Calculated properties

cubic zirconium (Fm-3m, No. 225) | CHGNet 0.3.0 (machine-learned potential) | volume per atom: 23 Å^3/atom; vs expt.: Zr (Im-3m): volume 23.72 Å³/atom (diffraction)
monoclinic V4FeMnO12 (C2, No. 5) | PBE+U | volume per atom: 15 Å^3/atom
orthorhombic InAlSc2N4 (Imma, No. 74), under 6 GPa pressure | PBE | volume per atom: 11 Å^3/atom
tetragonal Ni8PtFe2Mn (P4mm, No. 99) | PET-OMat-S (machine-learned potential) | volume per atom: 12 Å^3/atom